DFT results

H₂InI₃Br₂ [P1, No. 1] by DFT-LDA (remark: doubtful: it includes the strain energy of another functional's geometry) -> formation energy -0.62 eV per atom
LiNbO3-type MgTiO3 [R3c], +1% uniaxial strain along [11-20] by PET-OMat-S (machine-learned potential) -> volume 10.6 Å³ per atom [experimental value: unstrained MgTiO3 (R-3): volume 10.25 Å³/atom (diffraction)]
IrRh₃ [I4/mmm, No. 139] by WC -> density of states within about 0.2 eV of the Fermi level 1.182 states/eV per atom, mean Fermi velocity 4.941 10⁵ m/s
FeCu₅Pt₂ [I4/mmm, No. 139] by r2SCAN meta-GGA (remark: not the ground state) -> density of states within about 0.4 eV of the Fermi level 0.436 states/eV per atom, spin polarisation near the Fermi level -42.46 %, highest zone-centre vibration of the computed cell 256.4 cm⁻¹, largest spin moment on one atom 3.277 μB
Pb2Sb2O7 [Imma] by r2SCAN meta-GGA -> hole mass (harmonic mean over directions) 1.612 m_e
Pb₂CrO₄ [I4/mmm, No. 139] by r2SCAN meta-GGA -> density of states within about 0.2 eV of the Fermi level 0.372 states/eV per atom, spin polarisation near the Fermi level 99.77 %, largest spin moment on one atom 1.950 μB
Al₂BAs₃ [I4̄m2, No. 119], +0.75% biaxial strain in the (001) plane by r2SCAN meta-GGA -> lowest optical phonon at the zone centre (negative if imaginary) 95.17 cm⁻¹, mean lattice thermal conductivity at 300 K 43.35 W/(m K), lattice thermal conductivity across the c axis at 300 K 48.66 W/(m K), mean lattice thermal conductivity at 300 K with a single isotope of each element 43.60 W/(m K)
SnSi₅C₄Ge₂ [P3m1, No. 156] by HSE06 hybrid DFT -> density of states within about 0.4 eV of the Fermi level 0.109 states/eV per atom
Zn2SSe [P-4m2], at 3 GPa by DFT-LDA -> lowest optical phonon at the zone centre (negative if imaginary) 59.67 cm⁻¹
TaNb₂Cr₂Mo [Cmmm, No. 65], +1.2% biaxial strain in the (010) plane by HSE06 hybrid DFT -> density of states within about 0.2 eV of the Fermi level 0.636 states/eV per atom, energy relative to the unstrained cell 5.899 meV/atom, mean in-plane stress, positive in tension 4.560 GPa
CdHg2ZnTe3S [Cm] by MACE-MPA-0 (machine-learned potential) -> shear modulus (Hill average) 15.02 GPa, Young's modulus (Hill average) 39.91 GPa, highest zone-centre vibration of the computed cell 227.6 cm⁻¹, energy of mixing from CdHg2ZnTe4 and CdHg2ZnS4 in the Cm structure 21.53 meV/atom, Poisson's ratio (Hill average) 0.329, longitudinal speed of sound in a polycrystal 3.042 km/s
Mg₅Au [P4/mmm, No. 123], on the lattice of Mg5Ni by r2SCAN meta-GGA -> resistivity from phonons at 300 K (in the basal plane) 4.855 μΩ cm, resistivity from phonons at 300 K (along c) 5.900 μΩ cm, electron-phonon coupling constant λ 0.259, electrons' mean free path at 300 K 20.55 nm
GaScIn₂N₄ [Cm, No. 8], -2% biaxial strain in the (100) plane by HSE06 hybrid DFT -> lowest optical phonon at the zone centre (negative if imaginary) 125.7 cm⁻¹
Mg₄TaNbN₆ [Cm, No. 8], at 2.5 GPa by SCAN+rVV10 -> volume 11.9 Å³ per atom
CsPbTlCl₆ [P312, No. 149] by r2SCAN meta-GGA -> formation energy -1.38 eV per atom
ordered Sc₀.₁₂₅Al₀.₈₇₅N [P3m1, No. 156] by DFT-LDA -> volume 10.7 Å³ per atom
YSeO₃F [P2₁/m, No. 11], +0.75% uniaxial strain along [100] by r²SCAN+D3(BJ)-ATM -> lowest optical phonon at the zone centre (negative if imaginary) 48.61 cm⁻¹, mean electronic relative permittivity 2.828, long-wavelength refractive index (mean over directions) 1.682
BaCuInSn₂ [Imm2, No. 44] by optB88-vdW -> density of states within about 0.2 eV of the Fermi level 0.318 states/eV per atom
MoGeC2 [P3m1] by MACE-MPA-0 (machine-learned potential) -> volume 12.2 Å³ per atom
Pb₃Sn₂S₅ [R3̄m, No. 166] by HISS -> calculated band gap 0.43 eV
Ca2AlBiO6 [I4/m], on the lattice of Sr2AlBiO6 by HSE06 hybrid DFT -> mean distance to the nearest neighbour 2.070 Å, mean distance from the Ca site to its 8 nearest neighbours 2.635 Å
LiZrPtGa [F-43m] by r2SCAN meta-GGA -> calculated smallest direct gap 2.014 eV
Ta₃Ru₄Cu [Pmmm, No. 47], +3% uniaxial strain along [001] by HISS+SOC -> volume 15.1 Å³ per atom
LiAl2S3I [Cm] by r2SCAN meta-GGA -> formation energy -1.31 eV per atom